- K2NbO3(OH) (space group No. 7): PBE0 mean atomic volume 14.1 A^3/atom
- Cs2InF5 (space group Cmmm): DFT-HSE06 computed smallest direct gap 7.28 eV
- orthorhombic SiS2 (space group No. 72): r2SCAN+D3 highest Γ-point phonon frequency without LO–TO splitting 626 cm^-1, Raman shift of the most intense peak 435 cm^-1, Raman scattering efficiency of the strongest peak above 50 cm⁻¹ 642.2 10⁻⁹ per cm and steradian, integrated intensity of the dominant Raman line normalised to the sum over all lines above 50 cm⁻¹ (LO lines excluded) 51 %, combined scattering efficiency of all Raman peaks above 50 cm⁻¹ (longitudinal optical phonons omitted) 1257.9 10⁻⁹ per cm and steradian [lab value: highest zone-centre phonon 630 cm⁻¹ (bulk chain structure of edge-sharing tetrahedra, Raman)]
- SrCu2GeSe4 (space group No. 40): DFT-r2SCAN conduction-band effective mass 0.58 mₑ
- Lu3IrSiTe2 (space group R3m): DFT-r2SCAN net spin moment 0.00 μB/atom
- SrCo2P2 (space group No. 139), wavelength: 633, thickness: 10: DFT-PBEsol CIE 1976 colour parameter b* 10, C* value in CIELAB colour space 10, solar absorptance of a flat surface 47 %, daylight transmittance at a film thickness of 10 nm 38 %, spectral width of the hyperbolic region 0.00 eV, difference in reflectivity between polarization directions at a wavelength of 633 nm 10 points
- Mg2Zn2TeSe3 (space group Amm2): DFT-HSE06 computed band gap Eg 2.17 eV
- B1 CaSe: DFT-r2SCAN largest principal effective mass of holes 0.773 mₑ, energy separation to the next band at the valence band maximum 0.00 eV